[CHGNet 0.3.0 (machine-learned potential)] wurtzite CdS (space group P63mc) (remark: without LO-TO splitting): highest phonon wavenumber at q = 0 (without LO–TO splitting) = 240 cm^-1 [observed: CdS (F-43m): highest zone-centre phonon = 246 cm⁻¹ (film, 4.1 nm, 100 K, in situ resonant Raman)]
[PET-MAD-S 1.6 (machine-learned potential)] KAsTe2 (space group P4/mbm): lowest ω_opt(Γ) (< 0 if imaginary) = -128.8 cm^-1
[DFT (r2SCAN)] Ag: C44 = 45.91 GPa [observed: C44 = 46 GPa (fcc, single crystal)]
[DFT (LDA)] HfZrN2I2, isolated sheet (remark: doubtful): E_vac − E_VBM = 5.09 eV
[rev-vdW-DF2] Mo2SeTe3 (space group P-6m2), -3% isotropic strain within the (0001) plane: V/N = 23.0 Å³ per atom
[SevenNet-0 (machine-learned potential)] TiTaMoCo9 (space group P4mm): VRH shear modulus G = 58.77 GPa, VRH Young's modulus = 161.1 GPa, C11 = 260.6 GPa, C12 = 192.7 GPa, C13 = 181.0 GPa, C33 = 237.3 GPa
[DFT-PBEsol] SrTiO3 (space group P4mm) (remark: doubtful): lowest ω_opt(Γ) (< 0 if imaginary) = -28.12 cm^-1, long-wavelength index of refraction (isotropic average) = 2.502, birefringence Δn (n_e − n_o) = -0.030 [observed: SrTiO3 (phase not stated): refractive index = 2.38 (4.2 to 300 K), size of the birefringence = 0.0024 (single crystal, fully 18O-substituted, approximate low-temperature maximum, under 1.40 kV/cm along [110], rotating analyzer)]
[DFT (r2SCAN)] NbZr2O6 (space group P-3m1), +1% isotropic strain within the (11-20) plane: density of states N(E) averaged over approximately E_F ± 0.2 eV = 0.668 states/eV per atom
[PET-OMat-S (machine-learned potential)] Ru2PtPd2Ni3 (space group Pmm2): V/N = 13.4 Å³ per atom
[DFT-PBEsol] Ge2SSe3 (space group C2): V/N = 26.0 Å³ per atom
[PET-OMAD-S (machine-learned potential)] ilmenite NaSbO3: V/N = 13.2 Å³ per atom [observed: volume = 12.92 Å³/atom (diffraction)]
[DFT-PBE] YGaN2 (space group P3m1) (remark: doubtful: it includes the strain energy of another functional's geometry): enthalpy of formation = -0.93 eV atom⁻¹
[DFT-PBE] TaPtAl2 (space group I4/mmm) (remark: doubtful: it includes the strain energy of another functional's geometry): enthalpy of formation = -0.29 eV atom⁻¹
[DFT-PBE] Ba2CoWO6 (space group Fm-3m), +0.75% isotropic strain within the (001) plane: density of states N(E) averaged over approximately E_F ± 0.2 eV = 0.460 states/eV per atom, spin polarization ratio near the Fermi energy = -99.99 %, maximum atom-resolved spin moment = 2.568 Bohr magnetons [observed: unstrained Ba2CoWO6 (cubic double perovskite, rock-salt ordered, Fm-3m): ordered moment = 2 μB (powder, for Co, 2 K, neutron diffraction)]
[PBE+D3(BJ)] MoReS2Se2 (space group P3m1), at 3 GPa: V/N = 17.2 Å³ per atom
[DFT-PBEsol] HfWTi2O8 (space group Pmmm): enthalpy of formation = -2.86 eV atom⁻¹
[MACE-MPA-0 (machine-learned potential)] TaNbO4 (space group Cmmm), at 10 GPa: V/N = 11.7 Å³ per atom
[PET-OMat-S (machine-learned potential)] CdCu3S4 (space group P3m1): VRH shear modulus G = 14.34 GPa, VRH Young's modulus = 40.33 GPa, C11 = 90.60 GPa, C12 = 62.69 GPa, C13 = 54.62 GPa, C33 = 122.5 GPa
[PBE+D3(BJ)] Rb5SeCl3 (space group P-62m), on the lattice of K5SeCl3: theoretical bandgap energy = 0.74 eV
[rev-vdW-DF2] GeSb2Se4, isolated sheet, uniaxially strained in-plane by +1%, normal to a shortest lattice vector (remark: doubtful): electron affinity = 5.04 eV
[CHGNet 0.3.0 (machine-learned potential)] rock-salt SnAs: V/N = 24.8 Å³ per atom
[PET-OMAD-S (machine-learned potential)] ZrSi5N8 (space group Pm), +3% isotropic strain within the (010) plane: total energy per atom referenced to zero strain = 27.71 meV atom⁻¹, average in-plane stress (tensile positive) = 12.48 GPa
[Tersoff (force field)] SiC (space group I-4m2), +2% (001) biaxial strain, out-of-plane dimension fixed: total energy per atom referenced to zero strain = 10.71 meV atom⁻¹, average in-plane stress (tensile positive) = 7.719 GPa
[DFT-PBE] HfTiS4, isolated sheet, isotropic in-plane strain of +2%: total energy per atom referenced to zero strain = 7.402 meV atom⁻¹, average in-plane stress (tensile positive) = 1.748 N/m
[DFT (r2SCAN)] K2PbSiO4 (space group Pmmm): theoretical bandgap energy = 0.00 eV
[CHGNet 0.3.0 (machine-learned potential)] Al2InGaO6 (space group P-3m1), +1.5% uniaxial strain along [0001]: V/N = 10.6 Å³ per atom
[PET-MAD-S 1.6 (machine-learned potential)] Ta2WCN2 (space group Pm): enthalpy of formation = -0.69 eV atom⁻¹
[DFT (LDA)] WSeTe, isolated sheet: average in-plane Young's modulus of the sheet = 116.0 N/m
[DFT-PBEsol] Ta4NbC5 (space group R-3m): density ρ = 13.27 g/cm3, mean nearest-neighbor separation = 2.219 Å, lattice parameter along the a axis = 3.143 Å, c-axis lattice parameter = 38.48 Å, mean bond length between the Nb site and its 6 nearest neighbours = 2.230 Å
[DFT-PBEsol] Ga2AlAs3 (space group Cm), on the lattice of Ga2AlP3: theoretical bandgap energy = 1.10 eV
[SevenNet-l3i5 (machine-learned potential)] RhCo3 (space group P2_1/m) (remark: without LO-TO splitting): highest phonon wavenumber at q = 0 (without LO–TO splitting) = 291 cm^-1
[PET-MAD-S 1.6 (machine-learned potential)] YZrCl2, isolated sheet (remark: without LO-TO splitting): highest phonon wavenumber at q = 0 (without LO–TO splitting) = 299 cm^-1